Computed values

NiH4As2O8 (space group No. 13) | r2SCAN+U | net spin moment 0.00 μB per atom
BaGe2 (space group No. 212) | PBEsol | volume 27.1 Å³/atom; vs lab value: BaGe2 (I41/amd): volume 27.93 Å³/atom (diffraction)
WAs2Te2 (space group No. 156) | optB86b-vdW | net spin moment 0.00 μB per atom
Cu2Ta3C2 (space group No. 166) | r²SCAN | D_calc 12.79 g/cm^3 | crystal binding energy relative to isolated atoms 7.02 eV/atom | N(EF) 0.465 per eV per atom
BiMg2GaO6 (space group R3) | HSE06 | ΔEf -1.87 eV/atom
GaCr2VO6 (space group C2/c) | HSE06 | largest atomic magnetic moment 2.43 Bohr magnetons | net magnetization 0.00 T | ferromagnetic stabilization energy relative to the lowest competing magnetic order -32 meV per magnetic atom
Mg5Cd3Hf4O16 (space group Pm) | r2SCAN+U, scaled to measurement | photoluminescence (PL) emission energy of divalent manganese from r2SCAN with a Hubbard U correction 2.01 eV
BeMgSi2P4 (space group No. 82) | HSE06 | calculated VBM–CBM gap 1.97 eV
In2Si2O7 (space group C2/m), interstitial H | derived from HSE06, and from the study of a defect (r2SCAN, against HSE06's band edges, with one trapped carrier's self-interaction removed), and from the study of a defect (r2SCAN, against HSE06's band edges) | energy of formation of singly positively charged hydrogen with the Fermi energy at the hydrogen donor level 2.21 eV
Nb4Mg3O12F2 (space group No. 15) | DD-r2SCANH with spin-orbit coupling | excess of the smallest direct bandgap over the fundamental bandgap at the DD-r2SCANH level 0.00 eV
Cr2AlN3 (space group No. 164) | r2SCAN+rVV10 | ΔEf -1.13 eV/atom
Al3CuLa4O12 (space group No. 2) | r²SCAN | net spin moment 0.00 μB per atom
Pt6Pd2NaSi6 (space group No. 35), (001) surface | r²SCAN | surface energy γ 1.12 J m-2
Li2ThN2 (space group P-3m1), neutral N vacancy | r2SCAN+D4 | vacancy-induced change in total magnetic moment 1 Bohr magnetons
CuK7Si8 (space group No. 205) | r²SCAN | D_calc 1.97 g/cm^3 | signed distance to the hull of all other phases (positive above) 7 meV per atom | crystal binding energy relative to isolated atoms 3.07 eV/atom
TiZnN2 (space group No. 156) | r2SCAN+rVV10 | bulk modulus B 214 GPa
Ga2Ir2Ta (space group No. 139) | r²SCAN | net spin moment 0.00 μB per atom
SnCoFe2 (space group No. 63), (110) surface, slab: large | r²SCAN | r²SCAN adsorption energy of H -0.55 eV | r²SCAN adsorption energy of S -1.79 eV | hydrogen adsorption energy minus sulfur adsorption energy with the r2SCAN meta-GGA functional 1.24 eV
Rh3Ni3GeAs3 (space group No. 187), He interstitial defect (He_i) | r²SCAN | change in total magnetic moment of the cell on adding one He atom 0.00 Bohr magnetons
monoclinic Y2O3 (space group C2/m) | r2SCAN+rVV10 | net spin moment 0.00 μB per atom
Sn3Hf5 (space group No. 193), (11-22) surface | r²SCAN | work function 3.95 eV
InClF2 (space group No. 74) | HSE06 | calculated VBM–CBM gap 3.18 eV
SnMg22Te24 (space group No. 38) | r2SCAN+rVV10 | bulk modulus B 35 GPa
WLaBaLiO6 (space group No. 7) | HSE06 | calculated direct band gap 4.72 eV | D_calc 7.11 g/cm^3 | signed distance to the hull of all other phases (positive above) 23 meV per atom